## Ag₃AsSe₄ in P-43m, #215
DFT (PBEsol) results
remark: doubtful
density of states within about 0.2 eV of the Fermi level: 0.478 states/eV per atom

## BaZn in Cmcm, #63
DFT-LDA results
density of states within about 0.2 eV of the Fermi level: 0.737 states/eV per atom
mean Fermi velocity: 3.391 10⁵ m/s

## Ti₄AlSiC₂ in P-6m2, #187
vdW-DF3-opt1 results
density of states within about 0.2 eV of the Fermi level: 0.400 states/eV per atom

## Ca₂Ga₃Ge in Cm, #8
DFT (PBEsol) results
density of states within about 0.2 eV of the Fermi level: 0.391 states/eV per atom
shear modulus (Hill average): 31.14 GPa
Young's modulus (Hill average): 78.53 GPa
Drude plasma energy (mean over directions): 3.783 eV
resistivity times mean free path, ρλ (mean over directions): 19.54 10⁻¹⁶ Ω m²
Poisson's ratio (Hill average): 0.261

## RbRaF₆ in Pm-3, #200, +1% [001] uniaxial strain
mBEEF results
density of states within about 0.2 eV of the Fermi level: 1.400 states/eV per atom

## LaIrZn in P-6m2, #187, +1.6% [1-100] uniaxial strain
hybrid DFT (HSE06) results
density of states within about 0.2 eV of the Fermi level: 0.418 states/eV per atom
mean Fermi velocity: 4.827 10⁵ m/s
energy relative to the unstrained cell: -0.789 meV/atom
uniaxial stress, positive in tension: -0.927 GPa

## Cu, biaxial ε∥ = +1%, (110) plane
MN12-L results
density of states within about 0.2 eV of the Fermi level: 0.286 states/eV per atom
mean Fermi velocity: 11.44 10⁵ m/s

## ZnGa₃Si₄ in Imm2, #44
v2-sregTM results
density of states within about 0.2 eV of the Fermi level: 0.390 states/eV per atom

## CaAuZn₂Sn in I4mm, #107
DFT (r2SCAN) results
density of states within about 0.2 eV of the Fermi level: 0.397 states/eV per atom
Drude plasma energy (mean over directions): 6.099 eV
Drude plasma energy (in the basal plane): 5.728 eV
Drude plasma energy (along c): 6.781 eV
resistivity times mean free path, ρλ (mean over directions): 12.12 10⁻¹⁶ Ω m²
resistivity times mean free path, ρλ (in the basal plane): 12.64 10⁻¹⁶ Ω m²

## YAsTe in P4/nmm, #129, at p = 3 GPa
hybrid DFT (HSE06) results
density of states within about 0.2 eV of the Fermi level: 0.258 states/eV per atom

## NbVIr₂ in P4/mmm, #123
DFT (PBEsol) results
density of states within about 0.2 eV of the Fermi level: 0.848 states/eV per atom
mean Fermi velocity: 4.311 10⁵ m/s
shear modulus (Hill average): 129.0 GPa
Young's modulus (Hill average): 337.4 GPa
elastic constant C11: 494.1 GPa
elastic constant C12: 151.3 GPa

## MoAs₂ in Fd-3m, #227
rev-vdW-DF2 results
density of states within about 0.2 eV of the Fermi level: 0.835 states/eV per atom

## La4Hg3Ga in R-3m
DFT (PBEsol) results
density of states within about 0.2 eV of the Fermi level: 1.349 states/eV per atom
shear modulus (Hill average): 16.18 GPa
Young's modulus (Hill average): 44.38 GPa
elastic constant C11: 87.68 GPa
elastic constant C12: 46.15 GPa
elastic constant C13: 38.68 GPa

## L10 CoPt
hybrid DFT (HSE06) results
density of states within about 0.2 eV of the Fermi level: 0.390 states/eV per atom
spin polarisation near the Fermi level: -44.31 %
largest spin moment on one atom: 2.361 μB
measured: ordered moment 1.7 μB (for Co, on a powder)

## Fe₃Co₄Ge in P4/mmm, #123, at p = 2 GPa
DFT-LDA results
density of states within about 0.2 eV of the Fermi level: 0.947 states/eV per atom
spin polarisation near the Fermi level: -59.96 %
largest spin moment on one atom: 2.754 μB

## V₃S₅Se in Cm, #8
r2SCAN+rVV10 results
density of states within about 0.2 eV of the Fermi level: 0.492 states/eV per atom

## MgHfRhGa in F-43m, #216
revTPSS results
density of states within about 0.2 eV of the Fermi level: 0.492 states/eV per atom
mean Fermi velocity: 4.643 10⁵ m/s

## FeGaGe in F-43m, #216
r2SCAN-L results
remark: doubtful: a missing or small moment may come from starting with too little spin, or none
density of states within about 0.2 eV of the Fermi level: 0.901 states/eV per atom
mean Fermi velocity: 4.004 10⁵ m/s

## Ti₃W₅ in C2, #5
DFT-LDA results
density of states within about 0.2 eV of the Fermi level: 0.964 states/eV per atom

## Zr₃TiC in Pm-3m, #221
DFT (PBEsol) results
density of states within about 0.2 eV of the Fermi level: 1.209 states/eV per atom
shear modulus (Hill average): 69.92 GPa
Young's modulus (Hill average): 179.6 GPa
elastic constant C11: 244.2 GPa
elastic constant C12: 85.89 GPa
elastic constant C44: 64.36 GPa

## Hg₃Bi₂I₂ in P-1, #2
DFT-LDA results
density of states within about 0.2 eV of the Fermi level: 0.066 states/eV per atom

## Ga₃NPSb in P3m1, #156, at p = 2 GPa
TPSS results
density of states within about 0.2 eV of the Fermi level: 0.171 states/eV per atom

## Sr₂Zn₂GeSn in P-6m2, #187, same cell size and shape as Ba₂Zn₂GeSn
DFT-LDA results
remark: doubtful
density of states within about 0.2 eV of the Fermi level: 0.292 states/eV per atom

## Ga2AlP2As in P-3m1
TM results
density of states within about 0.2 eV of the Fermi level: 0.406 states/eV per atom